First-principles data

Compound	Symmetry	System	Theory	Calculated band gap [eV]	experimental value
NiAs-type BiNi	-	-	r2SCAN+rVV10	0.00	band gap 0 eV (B8_1, a metal, no gap)
B₂O₃	P4₁2₁2	-	DD-r2SCANH	10.87	B2O3 (α, hexagonal, P3121): band gap 9.0 eV
CuLaO₃	Pnma	-	HSE06 hybrid DFT	1.12	-
SiOHF₃	C222₁	-	an optimally tuned hybrid	11.82	-
YSr₃SbTe₃	P4/mmm	-	HSE06 hybrid DFT	0.71	-
orthorhombic Ca₂Si	Pnma	-	HSE06 hybrid DFT	0.67	band gap 0.9 eV (298 K, from conductivity slope or optical absorption edge, not stated which)
HfLi₂Rb₂Se₄	C2/m	-	r2SCAN meta-GGA	1.45	-
OsBa₂H₆	Fm3̄m	-	r2SCAN+rVV10	2.20	-
Li4SnS4	Pnma	-	GW (G₀W₀@r2SCAN)	4.28	band gap 3.54 eV (orthorhombic)
HI	Cmc2₁	-	HSE06 hybrid DFT	4.33	-
YCsTe₂	R3̄m	start: r²SCAN	GW (G₀W₀@r2SCAN)	2.60	-
MgLi₂GeO₄	C2/m	-	HSE06 hybrid DFT	5.43	MgLi2GeO4 (orthorhombic Pmn2_1, Pmn21): band gap 5.47 eV (powder, 300 K, diffuse reflectance spectroscopy)
CsTl(NO3)2	R3m	-	HSE06 hybrid DFT	4.91	-
RbHSe	R3m	-	r2SCAN+rVV10	3.10	-
La₄B₅H₉O₁₀	C2	-	DD-RSH-CAM with spin-orbit coupling	7.44	-
CsCuSe	Cmcm	-	r2SCAN+rVV10	1.73	-